At the PBEsol level, ordered W0.75Mo0.25Si2 in C2/m (under biaxial strain of -3% in the (010) plane) shows a unit-cell edge length a of 8.765 Å, a length of lattice vector b of 9.149 Å, a lattice parameter c of 4.382 Å, a density ρ of 9.504 g/cm^3, a mean distance to the closest neighbouring atom of 2.523 Å and a shortest center-to-vertex distance in the Si coordination polyhedron of 2.519 Å.

According to GFN1-xTB (tight binding), wurtzite AsIn (under biaxial strain of +1% in the (0001) plane) has a volume of 28 Å³ per atom. Measurements on unstrained AsIn (F-43m) find a volume of 27.79 Å³/atom (diffraction).

At the PBEsol level, YCl3 in P63/m (-2.4% uniaxial strain along [0001]) shows a calculated bandgap of 3.8 eV.

At the PBE level, Ti in Fm-3m shows an elastic tensor component C44 of 58.55 GPa.

At the PBE level, intermetallic EuAgBi in P63/mmc (under biaxial strain of +2% in the (0001) plane) shows a largest on-site spin moment of 7.050 μB.

According to r2SCAN+rVV10, ReSTe in R3m (P = 3 GPa) has a density of states within about 0.2 eV of the Fermi energy of 0.674 states/eV per atom and a Fermi velocity averaged over the Fermi surface of 3.609 10⁵ m/s.

According to PBEsol, intermetallic TaNi3 in Fm-3m has a volume of 12 Å³ per atom. Measurements on TaNi3 (Pmmn) find a volume of 12.34 Å³/atom (diffraction).

According to rigid-ion Morse (force field), zinc manganese oxide (Zn3MnO4) in Pm-3m has a bulk modulus B0 of 168 GPa.

According to vdW-DF, tungsten sulfide (WS2) in R3m (P = 3 GPa) has a volume of 18 Å³ per atom. When WS2 (R3m) at ambient pressure is measured, the volume is 17.74 Å³/atom (diffraction).

According to rev-vdW-DF2, magnesium lead oxide (MgPbO2) in P4mm has an E_f of -1.9 eV/atom.

According to PBEsol, barium cadmium mercury selenide (Ba2CdHgSe4) in Pmn21 has a conduction-band effective mass of 0.19 m_0.

At the HSE06 level, ScGa3Al2N6 in P3m1 shows a calculated bandgap of 3.9 eV.

At the PBE+D3(BJ) level, niobium selenide (NbSe2) in P63/mmc shows an out-of-plane (c-axis) ρλ product of 28.36 10⁻¹⁶ Ω m².

At the LDA level, MoSeTe in C2/m (remark: doubtful: it includes the strain energy of another functional's geometry) shows an energy relative to the ordered Pm structure of 6.482 meV atom⁻¹.

According to r2SCAN, Mg4TiSnO8 in F-43m has a conduction-band effective mass of 0.38 m_0.

At the r2SCAN level, Ga3Al3PAs5 in P3m1 shows a Hill shear modulus of 47.16 GPa, a Hill Young's modulus EH of 117.7 GPa, an elastic tensor component C11 of 149.6 GPa, an elastic tensor component C12 of 47.13 GPa and an elastic tensor component C13 of 37.18 GPa.

According to PBE, iridium cobalt nickel silicide (IrCoNi6Si8) in Pm (remark: doubtful: it includes the strain energy of another functional's geometry) has an E_f of -0.5 eV/atom.

At the PBE level, intermetallic WCo2Al in Fm-3m (opposite spins on successive (001) layers) shows a density of states within about 0.4 eV of the Fermi energy of 0.840 states/eV per atom, a largest on-site spin moment of 0.815 μB and a total energy with respect to the ferromagnetically initialised solution of 7.48 meV per Co atom.

According to LDA, ordered Mg0.5Zn0.5Se in R-3m (remark: doubtful: the cell is unstable against strain in DFT) has a bulk modulus B0 of 78 GPa.

At the RPBE level, magnesium indium aluminum oxide (MgInAlO4) in R3m shows a hole conductivity effective mass (directional harmonic mean) of 2.620 m_0.

According to GW (G₀W₀@PBE), cubic CsF3Pb (under biaxial strain of +1.5% in the (001) plane) has a calculated direct band gap of 4.742 eV.

According to PET-OMAD-S (machine-learned potential), Ruddlesden-Popper Sr2HfO4 in I4/mmm (+1% uniaxial strain along [100]) has a total energy per atom referenced to zero strain of 1.110 meV atom⁻¹ and a longitudinal stress in uniaxial tension (+) or compression (−) of 2.373 GPa.

According to WC, L12 FeNi3 in Pm-3m (P = 5 GPa) has a calculated bandgap of 0.0 eV.

According to PBEsol, manganese nitride (MnN) in P63mc has a density of states within about 0.2 eV of the Fermi energy of 0.801 states/eV per atom, a Fermi velocity averaged over the Fermi surface of 2.766 10⁵ m/s, a spin polarisation near the Fermi level of -42.36 % and a largest on-site spin moment of 1.253 μB. Measurements on MnN (theta-MnN, tetragonally distorted NaCl type, I4/mmm) find an ordered moment of 3.3 μB (for Mn, 300 K, neutron powder diffraction).

According to MACE-MPA-0 (machine-learned potential), MnCoNi in P3m1 has a lowest optical phonon frequency at Γ (imaginary shown as negative) of 85.59 cm⁻¹.

At the PET-OMat-S (machine-learned potential) level, Ge3Ni3PtSi in Pm shows an E_f of -0.4 eV/atom.

According to LAK, orthorhombic PdSn ((010) in-plane biaxial strain of +1%, no out-of-plane cell relaxation) has a density of states within about 0.2 eV of the Fermi energy of 0.223 states/eV per atom.

At the PBEsol level, tungsten phosphide (WP2) in Cmc21 ([010]–[001] shear strain: +3.6%) shows a density of states within about 0.2 eV of the Fermi energy of 0.184 states/eV per atom, a total energy per atom referenced to zero strain of 9.589 meV atom⁻¹ and a tangential stress of 5.864 GPa.

According to PBE+D3(BJ), NbS3TeW in P-6m2 has an E_f of -0.8 eV/atom.

At the PBE level, Si3C in R3m shows a volume of 15 Å³ per atom.

According to optB88-vdW, SSeW in P3m1 (remark: doubtful: it includes the strain energy of another functional's geometry) has an E_f of -0.7 eV/atom.

At the MACE-MPA-0 (machine-learned potential) level, TiTaVSi6 in P2 shows a bulk modulus B0 of 197 GPa.